| compound | space group | case | functional | remark | result | lab value |
|---|---|---|---|---|---|---|
| tetragonal sodium aluminum telluride NaAlTe2 | I4/mcm | (110) slab | r2SCAN | may be polar | γ_surf 0.7 J m⁻² | - |
| tetragonal scandium hafnium nitride Sc4HfN4 | I4/m | - | the Boltzmann equation for a metal (r2SCAN, scaled by Ziman's formula, with PBEsol's spin-orbit correction) | - | Ziman resistivity ρe-ph at T = 77 K 1.36 μΩ-cm | - |
| AgMg2AlTe4 | I-42m | - | HSE06 | - | calculated min. direct gap 2.63 eV; calculated band gap including spin-orbit coupling 2.40 eV | - |
| tetragonal ordered MgSn0.5Si0.5P2 | I-4 | - | phonons at Γ and the response to a field (r2SCAN) | - | total (electronic + ionic) dielectric constant passed to AMSET 10.5; effective polar optical phonon energy ħω_po 47 meV | - |
| tetragonal In2TeS4 | I4/m | - | HSEsol | - | enthalpy of formation -0.4 eV per atom | - |
| Fe6IrSi | P4/mmm | - | r2SCAN | - | total magnetic moment per atom 2.1 μB/atom | - |
| wurtzite BP | P63mc | (10-10) slab | r2SCAN+rVV10 | - | ionization potential (IP) 5.1 eV | - |
| orthorhombic Sc7Al3 intermetallic | Immm | (100) slab | PBEsol | - | electron work function 3.6 eV | - |
| half-Heusler RuNbSb | - | (210) slab | r2SCAN | - | γ_surf 2.2 J m⁻² | - |
| tetragonal thulium rhodium germanide Tm5Rh4Ge10 | P4/mbm | (001) slab | r2SCAN | - | γ_surf 1.5 J m⁻² | - |
| rhombohedral lead molybdenum sulfide PbMo6S8 | R-3 | (11-20) slab | r2SCAN | - | electron work function 5.3 eV | - |
| Bi4O4Se3 | Amm2 | - | HSE06+D3 | - | total magnetic moment per atom 0.0 μB/atom | - |
| orthorhombic Cs2TeS2 | Cmc21 | - | r2SCAN+rVV10 | - | static dielectric constant 8 | - |
| hexagonal calcium cadmium germanide CaCdGe | P-62m | - | rev-vdW-DF2 | - | total magnetic moment per atom 0.0 μB/atom | - |
| tetragonal InAgS2 | - | - | HSEsol | without LO-TO splitting | highest Γ-point phonon frequency 338 1/cm | - |
| monoclinic gadolinium tungsten oxide Gd2W4O15 | P21/c | - | r2SCAN+U | - | enthalpy of formation -2.6 eV per atom | - |
| orthorhombic copper ruthenium oxide CuRuO4 | Cmmm | - | r2SCAN | - | total magnetic moment per atom 0.0 μB/atom | - |
| rhombohedral Fe3Ni2 intermetallic | R-3m | (01-15) slab | r2SCAN | - | electron work function 4.8 eV | - |
| orthorhombic silver bismuth oxide Ag2BiO3 | Pnn2 | - | DD-r2SCANH with spin-orbit coupling | - | calculated band-gap energy 1.6 eV | band gap = 1.25 eV (orthorhombic Pnn2, ceramic, spectroscopic ellipsometry) |
| BaGa2SiS6 | P1 | - | r2SCAN+rVV10 with the gap of HSE06, with independent particles | - | thin-film extinction coefficient (k) at λ = 193 nm 1.49; index of refraction of the film at 193 nm 2.95 | - |
| rhombohedral Zn2GeO4 | - | - | r2SCAN | - | G-modulus 30 GPa; Young's modulus (Y) 83 GPa | - |
| trigonal Mg3SeS2 | P-3m1 | (01-12) slab | r2SCAN | - | γ_surf 0.5 J m⁻² | - |
| FeB2 | Pnma | temperature: 300 | Boltzmann equation in the hybrid HSE06 | - | direction-averaged lattice thermal conductivity κ_lat at 300 K from the HSE06 phonon BTE 54.99 W/(m·K); lattice thermal conductivity along the least conductive direction at 300 K (BTE, HSE06) 52.63 W/(m·K); ratio of maximum to minimum directional lattice thermal conductivity at 300 K from the Boltzmann transport equation with HSE06 1.09; average phonon linewidth-to-frequency ratio at 300 K from the Boltzmann transport equation with HSE06 0.41 %; relative coherence contribution to the lattice thermal conductivity at 300 K (BTE, HSE06) 0.42 % | - |
| tetragonal barium titanium oxide Ba3TiO5 | I4/mcm | - | r2SCAN | - | compression modulus 75 GPa | - |